DFT results

We ran PBE on PdCo₂Si₆ in #71 and found that its crystal density is 5.223 g/cm^3, its average nearest-neighbour interatomic distance is 2.344 angstrom, its lattice constant a is 3.829 angstrom, its b-axis length is 5.696 angstrom, its unit cell dimension c is 11.45 angstrom and its average nearest-neighbor distance at the 8-coordinate Pd site is 2.494 angstrom. When Hg₂Sc₃La₃C₂ in #115 is calculated with PBEsol, the crystal density is 7.341 g/cm^3, the average nearest-neighbour interatomic distance is 2.528 angstrom, the lattice constant a is 4.750 angstrom, the unit cell dimension c is 9.794 angstrom and the average nearest-neighbor distance at the 12-coordinate Hg site is 3.397 angstrom. We ran PBE on Ir₃Hf in #221 and found that its crystal density is 20.14 g/cm^3, its average nearest-neighbour interatomic distance is 2.803 angstrom, its lattice constant a is 3.964 angstrom and its average nearest-neighbor distance at the 12-coordinate Hf site is 2.803 angstrom. Experiment gives Ir3Hf (Pm-3m) a = 3.933 Å. We ran PBE on NiMgO₂ in #156 and found that its crystal density is 5.042 g/cm^3, its average nearest-neighbour interatomic distance is 2.111 angstrom, its lattice constant a is 3.008 angstrom, its unit cell dimension c is 14.50 angstrom and its average nearest-neighbor distance at the 6-coordinate Mg site is 2.112 angstrom. When Pb₃Si₃N₈ in #146 is calculated with PBEsol (remark: doubtful), the crystal density is 7.580 g/cm^3 and the average nearest-neighbor distance at the 4-coordinate Pb site is 2.109 angstrom. When TaTe₄ in #124 is calculated with PBEsol, the crystal density is 7.979 g/cm^3, the average nearest-neighbour interatomic distance is 2.866 angstrom, the lattice constant a is 6.513 angstrom, the unit cell dimension c is 6.784 angstrom and the average nearest-neighbor distance at the 8-coordinate Ta site is 2.866 angstrom. When TaTe4 (P4/mcc) is measured, a = 6.51, c = 6.81 Å (powder X-ray diffraction). We ran rev-vdW-DF2 on GaAuO₂ in #160 and found that its crystal density is 9.142 g/cm^3, its average nearest-neighbour interatomic distance is 1.967 angstrom, its lattice constant a is 3.116 angstrom, its unit cell dimension c is 19.36 angstrom and its average nearest-neighbor distance at the 3-coordinate Au site is 2.380 angstrom. When GaB₅N₃As₃ in #8 is calculated with PBEsol, the crystal density is 5.138 g/cm^3, the average nearest-neighbour interatomic distance is 1.727 angstrom, the lattice constant a is 5.355 angstrom, the b-axis length is 9.243 angstrom, the unit cell dimension c is 5.393 angstrom and the conventional-cell β is 109.0 °.